{"formula": "Al4AsP3", "sg": "#25", "xc": "r2SCAN meta-GGA", "volume [Å³/atom]": 21}
{"formula": "IrNiPt2Si4", "sg": "#6", "case": "+3% uniaxial strain along [001]", "xc": "DFT (PBE)", "volume [Å³/atom]": 15}
{"formula": "wurtzite ZnS", "sg": "P63mc", "xc": "PBE+D3(BJ)", "volume [Å³/atom]": 20, "lab value": "volume 19.81 Å³/atom (diffraction)"}
{"formula": "C54-titanium disilicide", "case": "+2.4% biaxial strain in the (001) plane", "xc": "DFT (PBE)", "volume [Å³/atom]": 15, "lab value": "unstrained TiSi2 (Fddd): volume 14.14 Å³/atom (diffraction)"}